First-principles data

According to PBEsol, Mn2Pt3Ni3 (Pmmm) has a volume of 12.7 Å³/atom. According to PBEsol, HfSi5N8 (Pm) (+3.6% biaxial strain in the (001) plane, other dimensions held) has a mean distance to the nearest neighbour of 1.786 Å, a shortest distance from N to its first shell of neighbours of 1.713 Å and a longest distance from N to its first shell of neighbours of 1.846 Å. According to PW91, B2 TiPt has a volume of 16.1 Å³/atom. When it is measured, the volume is 16.26 Å³/atom (diffraction). According to PBE, Al2AsSb (P-4m2) (+2% biaxial strain in the (001) plane) has a volume of 27.3 Å³/atom. According to PBEsol, InAlPBi (R3m) (-1.5% biaxial strain in the (0001) plane) has a strain normal to the (0001) plane of 0.870 %. According to PW91, K4BiAsCl12 (R-3m) (remark: doubtful: it includes the strain energy of another functional's geometry) has an energy of formation of -1.36 eV/atom. At the PET-OMat-S (machine-learned potential) level, CuAu-ordered GaAlN2 (P-4m2) (-3% uniaxial strain along [001]) (remark: without LO-TO splitting) shows a top optical phonon of 672 cm-1. According to r2SCAN+rVV10, Pb2ZrGeO6 (Amm2) has a bulk modulus of 111 GPa. At the PBE level, FeSe (P63mc) (remark: not the ground state) shows a density of 5.083 g/cm³, a mean distance to the nearest neighbour of 2.417 Å, a lattice constant a of 3.901 Å, a lattice constant c of 6.684 Å and a shortest distance from Fe to another atom of 2.417 Å. Experimentally, FeSe (P4/nmm) has a density of 6.7 g/cm³ (300 K). According to PBEsol, Sr2PtO2S2 (Imm2) (+1% uniaxial strain along [001], other dimensions held) (remark: doubtful) has a density of states within about 0.2 eV of the Fermi level of 0.150 states/eV per atom. At the MACE-MPA-0 (machine-learned potential) level, Be3ZnO4 (I-42m) shows a bulk modulus of 180 GPa. At the r2SCAN+rVV10 level, Pt3NiGeSi3 (Pm) (+2% uniaxial strain along [001]) shows a density of states within about 0.2 eV of the Fermi level of 0.290 states/eV per atom.